Simulation summary

When GaPbIO$_6$ (space group P312) (-0.5% biaxial strain parallel to (0001)) is calculated with DD-r2SCANH, the computed lowest direct band-gap energy E$_{dir}$ is 4.490 eV. We ran HSE06 on SnPb$_3$SeTe$_3$ (space group R3m) and found that its computed lowest direct band-gap energy E$_{dir}$ is 0.697 eV. We ran r2SCAN+D3(BJ) on KGaTe$_2$ (space group I$\bar{4}$2d) and found that its computed lowest direct band-gap energy E$_{dir}$ is 1.857 eV. We ran B1WC on PdTl$_2$Br$_6$ (space group Fm$\bar{3}$m) and found that its computed lowest direct band-gap energy E$_{dir}$ is 1.351 eV. We ran revTPSS on ordered Zn$_{0.5}$Cd$_{0.25}$Hg$_{0.25}$S$_{0.75}$Se$_{0.25}$ (space group Amm2) and found that its computed lowest direct band-gap energy E$_{dir}$ is 0.713 eV. When ordered Ge$_{0.5}$Sn$_{0.5}$S$_{1.5}$Se$_{0.5}$ (space group Pm) is calculated with rVV10, the computed lowest direct band-gap energy E$_{dir}$ is 0.386 eV. When CdZn3Se4 (space group R3m) is calculated with HSE06, the computed lowest direct band-gap energy E$_{dir}$ is 1.861 eV. As measured, CdZn3Se4 (alloy, F-43m) has a band gap of 2.46 eV (film, 15 K, photoluminescence). When CsBa2F5 (space group I4/mmm) is calculated with HISS, the computed lowest direct band-gap energy E$_{dir}$ is 8.902 eV. When Cs$_4$H$_4$TeS$_3$ (space group Cm) is calculated with PBE0, the computed lowest direct band-gap energy E$_{dir}$ is 3.090 eV. When ordered Sc$_{0.4}$In$_{0.4}$Al$_{0.2}$N (space group R$\bar{3}$m) is calculated with SCAN, the computed lowest direct band-gap energy E$_{dir}$ is 2.360 eV. We ran rVV10 on Bi$_2$OS$_2$ (space group P4/nmm) (ε$_{biax}$ = +3% in the (110) plane, all other strains zero) and found that its computed lowest direct band-gap energy E$_{dir}$ is 0.953 eV. As measured, unstrained Bi2OS2 (tetragonal layered, CeOBiS2 type, P4/nmm) has a band gap of 0.99 eV (powder, diffuse reflectance). When Pb$_2$CdS$_2$Se (space group P$\bar{3}$m1) (at 3 GPa) is calculated with TASK, the computed lowest direct band-gap energy E$_{dir}$ is 1.739 eV. We ran HSE06 on Ca$_2$SnSe$_2$S (space group Imm2) (ε$_{biax}$ = +2.25% in the (001) plane, all other strains zero) and found that its computed lowest direct band-gap energy E$_{dir}$ is 1.919 eV. When NaLaAuSb (space group F$\bar{4}$3m) (lattice fixed to that of NaLaAuBi) is calculated with HSE06, the computed lowest direct band-gap energy E$_{dir}$ is 0.693 eV. We ran HSE06 on w-InN (uniaxial [1$\bar{1}$00] strain of +1.5%) and found that its computed lowest direct band-gap energy E$_{dir}$ is 0.647 eV. Measurements on unstrained InN (P63mc) find a band gap of 0.7 eV (300 K, direct). We ran r²SCAN on RbAg2H2F (space group I4/mmm) (on the lattice of RbK2H2F) and found that its computed lowest direct band-gap energy E$_{dir}$ is 2.065 eV.